Computed values

At the the study of a defect (r2SCAN+rVV10, against HSE06's band edges) level, Ca replacing In in zincblende indium monoarsenide (F4̄3m) shows a ΔEf of the defect at midgap under optimal growth conditions for its formation of 1.78 eV.
According to r2SCAN, ZrNi₂ (Fd3̄m) has a volume of 13.8 Å³ per atom. In the lab, it shows a volume of 13.84 Å³/atom (diffraction).
At the r2SCAN level, NaRe₂O₆ (Fm3̄m) shows an elastic shear modulus of 124 GPa and an elastic modulus of 319 GPa.
At the derived from HSE06, and from the study of doping limits (r2SCAN+rVV10, against HSE06's band edges) level, Ag₂CdGeTe₄ (I4̄) shows a doping-limit window width of 0.38 eV.
At the the study of a molecule's splitting in DFT (r2SCAN, on a path from the gas that only a learned potential relaxed) level, a (112) slab of strontium oxyorthosilicate (I4/mcm) (remark: on (112)) shows a r2SCAN activation energy for H₂O dissociation from the gas phase of 0.00 eV.
According to a learned potential, on slabs that it relaxed and DFT didn't, BaMn₃O₆ (Pnma) has a weighted surface energy ⟨γ⟩ from the Wulff construction (slabs optimised with an ML potential, not with DFT) of 0.983 J m-2, a Wulff area fraction of the main facet family from slabs relaxed with a machine-learning potential but not with DFT of 26 %, a Wulff shape flatness (MLIP-relaxed slabs, no DFT relaxation) of 1.42, an equilibrium crystal shape (ECS) elongation from MLFF-relaxed slabs without DFT relaxation of 1.18 and a sphericity Ψ of the Wulff construction from slabs optimized with a machine-learned interatomic potential and not with DFT of 0.90.
At the r2SCAN+U level, Cr3VO6 (R3) shows a theoretical direct gap Eg^dir of 1.34 eV.
According to r2SCAN, MoPt2-type WPt₂ has an orientationally averaged coefficient of linear thermal expansion αL at room temperature from fully quasiharmonic r²SCAN calculations of 8.5 10⁻⁶/K and a fraction of the positive contribution to thermal expansion canceled by modes with negative Grüneisen parameters at room temperature (r2SCAN) of 0.00 %.